First-principles data

the Hf-Mo-Be compound Hf₂MoBe₃ (space group P6₃/mmc) was studied in r2SCAN meta-GGA, where its E_f equals -0.04 eV per atom.

the sodium aluminum tin oxide NaAlSnO₄ (space group P-6) (compare: mixture) was studied in RPBE, where its volume V from the Hammer–Hansen–Nørskov functional (RPBE) equals 11.29 Å³/atom and its ΔEf (RPBE) equals -1.912 eV per atom.

the Eu-Pt-Ag compound EuPt₄Ag (space group F-43m) was studied in r2SCAN meta-GGA, where its volume equals 18.2 Å³/atom.

Within r2SCAN meta-GGA, the barium manganese nickel phosphide BaMnNiP₂ (space group P4/nmm) is found to have an E_f of -0.96 eV per atom.

In experiments on Ca2CuO3 (Immm), the Néel temperature is 11 K (roughly, by muon spin relaxation). Ca₂CuO₃ (dicalcium cuprate) (space group Pmmm) (transition: Néel) was studied in PBE+U linear response, Monte Carlo, where its Néel temperature from linear-response theory equals 156 K.

Within DFT (PBE), distorted rutile chromium difluoride (space group P2₁/c) is found to have a computed smallest direct gap of 1.57 eV.

As measured, VSb2 (I4/mcm) has a volume of 20.18 Å³/atom (293 K, diffraction). VSb₂ (vanadium diantimonide) (space group I4/mcm) was studied in r2SCAN meta-GGA, where its volume equals 21.4 Å³/atom.

the gold vanadium sulfide AuVS₂ (space group R-3m) was studied in r2SCAN meta-GGA, where its mass density equals 6.84 g/cm^3, its energy relative to the most stable decomposition products equals 19 meV per atom, its E_coh equals 4.32 eV per atom and its DOS at the Fermi level equals 0.15 per eV per atom.

the sodium thallium aluminum fluoride NaTl₂AlF₆ (space group Fm-3m) was studied in G0W0@r²SCAN (with r²SCAN's spin-orbit coupling added), where its computed Eg^dir (G0W0+SOC) equals 7.24 eV and its computed G₀W₀+SOC gap difference Eg(direct) − Eg(fundamental) equals 0.00 eV.

Within r²SCAN+rVV10, the radium strontium chloride RaSr₂Cl₆ (space group Immm) is found to have a volume of 30.2 Å³/atom.

Within DFT (PBE), BOI (space group P6₃/m) is found to have a mass density of 2.60 g/cm^3, an energy relative to the most stable decomposition products of 13 meV per atom and an E_coh of 4.89 eV per atom.

In the lab, Dy2Tl (P63/mmc) shows a volume of 26.98 Å³/atom (diffraction). the Dy-Tl compound Dy₂Tl (space group P6₃/mmc) was studied in DFT (PBE), where its volume equals 28.4 Å³/atom.

the cesium copper cadmium telluride CsCuCdTe₂ (space group Cmme) was studied in r²SCAN+rVV10, where its E_f equals -0.62 eV per atom.

InYSe₂Br₂ (space group Pmm2) was studied in r²SCAN+rVV10, where its E_f equals -1.45 eV per atom.

Experimentally, In2MnNiO6 (P21/c) has an ordered moment of 3 μB (for Mn, 1.5 K, neutron powder diffraction). Within r²SCAN+U, double perovskite In₂MnNiO₆ is found to have a maximum local moment m_max of 2.73 μ_B, a net magnetization of 0.56 T and an energy gain of the FM state over the most stable alternative spin configuration of 4 meV per magnetic atom.

the scandium cobalt boride ScCo₃B₂ (space group P6/mmm) was studied in r2SCAN meta-GGA, where its mass density equals 6.68 g/cm^3, its energy relative to the most stable decomposition products equals 9 meV per atom, its E_coh equals 5.56 eV per atom and its DOS at the Fermi level equals 0.35 per eV per atom.

Within r²SCAN+rVV10, AlTlSiTe₄ (space group I222) is found to have a net spin moment of 0.00 μ_B/atom.

Within DFT (PBE), the lanthanum copper germanide LaCu₂Ge₂ (space group I4/mmm) is found to have a net spin moment of 0.00 μ_B/atom.

Within GW (G0W0@r²SCAN), NaPS3 (space group Cc) is found to have a computed band gap of 4.34 eV.

Within r2SCAN meta-GGA, W₉O₂₄Cl₅ (space group P2) (without spin polarization) is found to have a mass density of 4.28 g/cm^3, an E_coh of 5.96 eV per atom and a DOS at the Fermi level of 0.118 per eV per atom.

Within r2SCAN meta-GGA, the W-Os-Ir compound WOs₃Ir (space group P2₁/m) is found to have a volume of 14.4 Å³/atom.

Within r²SCAN+rVV10, La₃SbO₃ (space group C2/m) is found to have an E_f of -3.12 eV per atom.

the manganese iron cobalt germanide Mn₄FeCoGe₄ (space group Pmm2) was studied in r2SCAN meta-GGA, where its mass density equals 7.23 g/cm^3, its E_coh equals 3.92 eV per atom and its DOS at the Fermi level equals 0.448 per eV per atom.

Cs3Sn2HO3 (space group P-3m1) was studied in HSE06 hybrid DFT, where its computed band gap equals 2.25 eV.

the potassium silver iron telluride KAgFe₂Te₄ (space group P2) was studied in r2SCAN meta-GGA, where its mass density equals 4.64 g/cm^3, its energy relative to the most stable decomposition products equals 6 meV per atom and its E_coh equals 3.13 eV per atom.

the cesium rubidium technetium chloride CsRbTc₂Cl₆ (space group Fm-3m) was studied in r2SCAN meta-GGA, where its volume equals 28.6 Å³/atom.

Na2LiAlH6 (space group Fm-3m) was studied in DFT (PBE), where its net spin moment equals 0.00 μ_B/atom.

KCu3Se2 (space group C2/m) was studied in r2SCAN meta-GGA, where its computed smallest direct gap equals 0.41 eV.

Within r²SCAN+U, K2Ti2O5 (space group C2/m) is found to have a volume of 15.6 Å³/atom.

the U-Pt-Sn compound UPt₂Sn (space group P6₃/mmc) was studied in DFT (PBE), where its volume equals 20.8 Å³/atom.

Pd2OF2 (space group I41/amd) was studied in r2SCAN meta-GGA, where its mass density equals 4.72 g/cm^3, its energy relative to the most stable decomposition products equals 107 meV per atom and its E_coh equals 3.53 eV per atom.

ScOBr (scandium oxybromide) (space group Pmmn) was studied in DFT (PBE), where its mass density equals 3.36 g/cm^3, its energy relative to the most stable decomposition products equals -40 meV per atom and its E_coh equals 5.66 eV per atom.